* rutile SnO2 (P42/mnm), neutral O interstitial, 24-atom cell: PBEsol theoretical widest gap in the density of states around EF 0.679 eV, theoretical energy separation between the highest filled and lowest empty states 0.679 eV; vs expt.: SnO2 (P42/mnm): band gap = 3.5 eV (n-type electrode)
* ZrSiC2 (R3m): PBE theoretical widest gap in the density of states around EF 1.098 eV, theoretical energy separation between the highest filled and lowest empty states 1.098 eV
* wurtzite CdTe (P63mc): WC theoretical widest gap in the density of states around EF 0.652 eV, theoretical energy separation between the highest filled and lowest empty states 0.652 eV; vs expt.: CdTe (P63mc): band gap = 1.47 eV (film, UV-Vis absorption)
* GaSb, Zn dopant on a Ga site, 1 in 16: r²SCAN theoretical widest gap in the density of states around EF 0.473 eV, theoretical energy separation between the highest filled and lowest empty states 0.000 eV; vs expt.: undoped GaSb (zincblende, F-43m): band gap = 0.67 eV (300 K)
* sodalite-type MgO, neutral Mg interstitial, 24-atom cell: PBE theoretical widest gap in the density of states around EF 1.611 eV, theoretical energy separation between the highest filled and lowest empty states 1.611 eV; vs expt.: undoped MgO (Fm-3m): band gap = 7.7 eV (direct, optical)
* rock-salt PbTe (Fm-3m), Sb substituting for Pb, 12.5% Sb: HSE06 theoretical widest gap in the density of states around EF 0.492 eV, theoretical energy separation between the highest filled and lowest empty states 0.000 eV; vs expt.: undoped PbTe (cubic, Fm-3m): band gap = 0.31 eV (298 K)
* K2MgH4 (I4/mmm), O dopant on a H site (2-fold site), under +3.6% of biaxial strain in the (001) plane, 5% O: MS2 theoretical widest gap in the density of states around EF 4.101 eV, theoretical energy separation between the highest filled and lowest empty states 0.000 eV
* β-Si3N4 (P6_3/m), C dopant on a N site (site 2 of 2), 1 in 16: r²SCAN theoretical widest gap in the density of states around EF 3.128 eV, theoretical energy separation between the highest filled and lowest empty states 1.237 eV; vs expt.: undoped Si3N4 (amorphous): band gap = 5.0 eV (approximate value)
* Sn3Ge3N8 (R3), O dopant on a N site (next to 3 Ge), 1 in 16: LDA theoretical widest gap in the density of states around EF 0.459 eV, theoretical energy separation between the highest filled and lowest empty states 0.000 eV
* In2GaAlN4 (P3m1): HSE06@PBE theoretical widest gap in the density of states around EF 1.427 eV, theoretical energy separation between the highest filled and lowest empty states 1.427 eV
* MgCd2ZnO4 (Pm), neutral Zn-on-Cd antisite (site 2 of 2), 32-atom cell: HSE06@PBE theoretical widest gap in the density of states around EF 2.083 eV, theoretical energy separation between the highest filled and lowest empty states 2.083 eV
* W3S4Se2 (Cm): LDA theoretical widest gap in the density of states around EF 0.918 eV, theoretical energy separation between the highest filled and lowest empty states 0.918 eV
* 4H-SiC (P63mc), P substituting for C (site 2 of 2), under -1% of biaxial strain in the (0001) plane, 1 in 16: GFN1-xTB (tight binding) theoretical widest gap in the density of states around EF 0.716 eV, theoretical energy separation between the highest filled and lowest empty states 0.000 eV; vs expt.: undoped SiC (4H polytype, P63mc): band gap = 3.26 eV
* GeBi2Sb2Te7 (P3m1), neutral Sb on the Bi site (site 1 of 2), 36-atom cell: HSE06@PBE theoretical widest gap in the density of states around EF 0.434 eV, theoretical energy separation between the highest filled and lowest empty states 0.434 eV
* matlockite-type SrFCl (P4/nmm), O substituting for F, 25% O: HSE06@PBE theoretical widest gap in the density of states around EF 4.383 eV, theoretical energy separation between the highest filled and lowest empty states 2.620 eV, net spin magnetisation per cell 1 μB, max. atomic spin moment ms 0.445 μB
* Sn2GeSiO8 (Pmmm): HSE06@PBE theoretical widest gap in the density of states around EF 2.902 eV, theoretical energy separation between the highest filled and lowest empty states 2.902 eV
* GeSi2N4 (P21/m): LDA theoretical widest gap in the density of states around EF 3.562 eV, theoretical energy separation between the highest filled and lowest empty states 3.562 eV
* GeSiC2 (P-4m2): HSE06 theoretical widest gap in the density of states around EF 2.325 eV, theoretical energy separation between the highest filled and lowest empty states 2.325 eV
* Sb2SeTe2 (R3m), Ti dopant on a Sb site (next to 3 Se and 3 Te), 1 in 14: rev-vdW-DF2 theoretical widest gap in the density of states around EF 0.400 eV, theoretical energy separation between the highest filled and lowest empty states 0.000 eV; vs expt.: undoped Sb2SeTe2 (alloy, R-3m): band gap = 0.42 eV (98 K, FTIR)
* In3Ga3Al2N8 (Cm): r²SCAN theoretical widest gap in the density of states around EF 1.115 eV, theoretical energy separation between the highest filled and lowest empty states 1.115 eV
* Sn3GeO8 (Cmmm): HSE06@PBE theoretical widest gap in the density of states around EF 2.768 eV, theoretical energy separation between the highest filled and lowest empty states 2.768 eV
* Ni2SiO4 (Fd-3m): PBE theoretical widest gap in the density of states around EF 0.983 eV, theoretical energy separation between the highest filled and lowest empty states 0.983 eV
* Cd2MgZnS3Te (Pm), neutral Cd on the Zn site, 32-atom cell: AM05 theoretical widest gap in the density of states around EF 1.096 eV, theoretical energy separation between the highest filled and lowest empty states 1.096 eV
* LiNiVO4 (Cmcm), Hg dopant on a Li site, 1 in 4: PBE (remark: doubtful) theoretical widest gap in the density of states around EF 0.814 eV